DFT results

Ga5N3As2 (R3m) (-1% biaxial strain in the (10-10) plane) was studied in r²SCAN, where its c lattice constant equals 43.33 angstrom, its mass density equals 5.882 g/cm³, its mean nearest-neighbour distance equals 2.058 angstrom, its minimum distance from N to its nearest neighbors equals 1.921 angstrom, its first-shell N bond distance (max.) equals 2.107 angstrom and its lattice strain Δd/d_0 of the (10-10) planes equals 0.676 %.

Within r²SCAN, Sc3In3GaN7 (R3m) (-0.5% biaxial strain in the (0001) plane) is found to have an average volume per atom of 11.5 A^3/atom.

Within PBEsol, MgPb3Sn2Te6 (P3m1) is found to have a calculated E_g (direct) of 0.333 eV.

Within MS2, AgIn5 (P4/mmm) (remark: doubtful: it includes the strain energy of another functional's geometry) is found to have an E_form of 0.01 eV/atom.

Within r²SCAN, magnesium metasilicate (MgSiO3) (C2/m) is found to have a harmonic average of the effective mass of holes over crystal directions of 2.584 m₀, a G_H of 94.38 GPa, a VRH Young's modulus of 232.6 GPa, an isotropic Poisson ratio (VRH) of 0.232 and a polycrystalline longitudinal sound velocity of 8.980 km/s. As measured, MgSiO3 (Pbca) has a Poisson's ratio of 0.215 (295 K, Voigt-Reuss-Hill average of measured elastic constants). As measured, MgSiO3 (Pnma) has a longitudinal speed of sound of 11.03 km/s (isotropic average of Brillouin elastic constants). As measured, MgSiO3 (bridgmanite, Pnma) has a shear modulus of 184.2 GPa. As measured, MgSiO3 (phase not stated) has a Young's modulus of 90 GPa (ceramic).

Within LMBJ, SrPbS2O8 (P-3m1) is found to have a calculated E_g (direct) of 6.644 eV.

Within HISS, CoMo3 (Immm) (+1% uniaxial strain along [001], other dimensions held) is found to have a net magnetic moment μ of 0.59 μB/atom.

Zr5Ru3 (P4/mmm) (-2.25% uniaxial deformation along [110], cell otherwise fixed) was studied in r²SCAN (remark: without LO-TO splitting), where its top zone-centre optical mode equals 255 cm-1.

PdNi3Si4 (Amm2) ((100) plane strained biaxially by +1%) was studied in PBEsol, where its electron-phonon resistivity at 300 K equals 12.8 μΩ cm.

Hf2TaAl (P4/mmm) was studied in PBEsol, where its density of states N(E) averaged over approximately E_F ± 0.2 eV equals 1.113 states/eV per atom, its avg. Fermi velocity v_F equals 2.816 10⁵ m/s, its G_H equals 55.41 GPa, its VRH Young's modulus equals 146.2 GPa, its C11 equals 176.2 GPa and its C12 equals 109.4 GPa.

Within SevenNet-0 (machine-learned potential), V3Pd6Zn2Cd (Cmmm) is found to have an incompressibility of 163 GPa.

HfTi2GeC4 (P3m1) was studied in HSE06 (remark: doubtful: it includes the strain energy of another functional's geometry), where its E_form equals -0.13 eV/atom.

Cd2Zn4SeS5 (P1) (uniaxial strain ∥ [001]: +1%) was studied in AM05, where its calculated bandgap equals 1.47 eV.

Sr2Ca4Te5Se (C2/m) was studied in r²SCAN, where its E_form equals -2.01 eV/atom.

SrSnSSe (P4/mmm) was studied in r²SCAN, where its mass density equals 4.749 g/cm³, its mean nearest-neighbour distance equals 3.004 angstrom, its lattice parameter a equals 4.298 angstrom, its c lattice constant equals 6.007 angstrom and its mean bond length between the Sn site and its 6 nearest neighbours equals 3.027 angstrom.

InAl2As2Bi (P3m1) was studied in SevenNet-0 (machine-learned potential) (remark: without LO-TO splitting), where its top zone-centre optical mode equals 319 cm-1.

VPb2I6 (C2/m) (in the VSn2I6 lattice) was studied in HSE06, where its net magnetic moment μ equals 0.33 μB/atom.

Mn2N (Pnnm) was studied in LDA, where its density of states N(E) averaged over approximately E_F ± 0.4 eV equals 0.990 states/eV per atom, its spin polarization ratio near the Fermi energy equals 14.58 % and its maximum spin magnetic moment on a single atom equals 1.882 μB. In the lab, Mn2N (orthorhombic, Pbcn) shows an ordered moment of 1.6 μB (for Mn, 120 K).

TaRhRu2 (I-4m2) was studied in PBEsol+DMFT, where its largest lasting magnetic moment of any d shell in the paramagnetic regime equals 0.138 μB, its highest instantaneous on-site magnetic moment of the d electrons equals 1.547 μB and its quasiparticle mass enhancement equals 1.159.

Within r²SCAN+SOC, KNaLiVTe4 (I-4) is found to have a calculated bandgap of 0.50 eV.

TiZr3Nb2N6 (P-6m2) was studied in HSE06, where its E_form equals -1.57 eV/atom.

Within r²SCAN, NbSiAs (P4/nmm) ((110) plane strained biaxially by -2%) is found to have a density of states N(E) averaged over approximately E_F ± 0.2 eV of 0.180 states/eV per atom, a Drude ħω_p (rms average over x, y and z) of 2.369 eV, a ⟨ρλ⟩ (orientational average) of 42.66 10⁻¹⁶ Ω m², a strain energy E_s of 16.94 meV per atom and a ⟨σ_∥⟩ (tension positive) of -8.760 GPa.

Within HSE06, AlB3N3As (Pm) is found to have a calculated bandgap of 0.00 eV.

Within PET-MAD-S 1.6 (machine-learned potential), Ti3Pt4 (I4/mmm) (remark: without LO-TO splitting) is found to have a top zone-centre optical mode of 249 cm-1.

Within PBEsol, LuInAl2O6 (P-3m1) is found to have a Debye temperature from elastic constants of 556.7 K.

Within PET-OMAD-S (machine-learned potential), monoclinic Nb6C5 (C2/m) is found to have a lowest Γ-point phonon frequency excluding acoustic modes (imaginary reported as negative) of 179.2 cm-1.

Mn3CoB2 (Fmm2) was studied in SevenNet-0 (machine-learned potential), where its average volume per atom equals 8.9 A^3/atom.

Within PBEsol, Sc4Se3O4 (Amm2) (remark: doubtful: the gap is so narrow that the bands may be inverted) is found to have a harmonic average of the effective mass of holes over crystal directions of 0.096 m₀.

ZnInGaSe3Te (P1) was studied in PBEsol, where its average volume per atom equals 26.8 A^3/atom.

TaW2B6 (R-3m) (uniaxial strain ∥ [11-20]: -1.5%) was studied in PET-OMAD-S (machine-learned potential), where its strain energy E_s equals 2.825 meV per atom and its longitudinal stress in uniaxial tension (+) or compression (−) equals -6.902 GPa.

TiNb3W2Al2 (I4mm) was studied in PBEsol, where its polycrystalline longitudinal sound velocity equals 5.566 km/s, its polycrystalline shear wave velocity equals 2.981 km/s and its Debye temperature from elastic constants equals 390.5 K.

Within PBEsol, LaYPt2B2N2 (P4mm) is found to have a lowest Γ-point phonon frequency excluding acoustic modes (imaginary reported as negative) of 51.92 cm-1, an ab-plane electron-phonon resistivity at 300 K of 33.09 μΩ cm, a phonon-induced electrical resistivity in the c direction at 300 K of 24.68 μΩ cm, an electron-phonon coupling parameter of 0.674 and an electron mean free path at 300 K of 5.377 nm.